DFT results

| Formula | Space group | System | Method | Remark | Result | lab value |
|---|---|---|---|---|---|---|
| delafossite CuMnO2 | R-3m | - | DFT-HSE06 | - | largest atomic spin magnetic moment 4.004 Bohr magnetons | CuMnO2 (triclinic, magnetically ordered, P-1): ordered moment 3.05 μB (powder, for Mn, earlier neutron diffraction) |
| NaNdO2 | R-3m | - | optPBE-vdW | doubtful: the cells may be in different spin or electronic states, so their differences needn't come from the stated change | largest atomic spin magnetic moment 2.816 Bohr magnetons | - |
| GdY3Cu2O8 | Amm2 | [010] axis strained uniaxially by +1% | DFT-r2SCAN | - | largest atomic spin magnetic moment 6.910 Bohr magnetons; elastic strain energy 1.412 meV atom⁻¹; axial stress under uniaxial loading (tensile positive) 3.639 GPa | - |
| NiCo2HfO6 | R3 | +0.8% biaxial strain in the (0001) plane | DFT-HSE06 | - | largest atomic spin magnetic moment 1.720 Bohr magnetons | - |
| Hg2Mn3Se4Te | Imm2 | - | DFT-r2SCAN | - | largest atomic spin magnetic moment 4.495 Bohr magnetons | - |
| GdAgS2 | R-3m | - | ωB97X | - | largest atomic spin magnetic moment 6.841 Bohr magnetons | - |
| VNbTaO6 | P42nm | - | DFT-HSE06 | not the ground state | largest atomic spin magnetic moment 2.476 Bohr magnetons | - |
| HfVS3Se | Pm | - | DFT-HSE06 | - | largest atomic spin magnetic moment 1.127 Bohr magnetons | - |
| Tl2MnSnTe4 | I-42m | (001)-plane biaxial strain: -1% | DFT-r2SCAN | - | largest atomic spin magnetic moment 4.371 Bohr magnetons; elastic strain energy 1.015 meV atom⁻¹; half-trace of the in-plane stress tensor (compression negative) -0.447 GPa | - |
| Y2MnS4 | Fd-3m | +3% uniaxial strain along [001] | HSEsol | - | largest atomic spin magnetic moment 4.464 Bohr magnetons | - |
| BaNdV2O5 | P4/mmm | - | MS-B86bl | - | largest atomic spin magnetic moment 2.857 Bohr magnetons | - |
| VScO3 | P63/mmc | - | DFT-HSE06 | - | largest atomic spin magnetic moment 1.910 Bohr magnetons | - |
| LiCrO2 | C2/m | (001)-plane biaxial strain: +0.75% | DFT-PBEsol | - | largest atomic spin magnetic moment 2.625 Bohr magnetons; elastic strain energy 0.793 meV atom⁻¹; half-trace of the in-plane stress tensor (compression negative) 2.436 GPa | unstrained LiCrO2 (R-3m): ordered moment 2.68 μB (for Cr, neutron diffraction) |
| CuSiO3 | Pmma | (001)-plane biaxial strain: -1.6% | HSE06+D3(BJ) | not the ground state | largest atomic spin magnetic moment 0.749 Bohr magnetons | - |
| CaReF6 | R-3 | - | PBEsol+SOC | - | largest atomic spin magnetic moment 2.363 Bohr magnetons; largest orbital moment magnitude on any atom 0.153 Bohr magnetons | - |
| Cr5Ir | P4/mmm | P = 8 GPa | DFT (LDA) | doubtful | largest atomic spin magnetic moment 0.000 Bohr magnetons | - |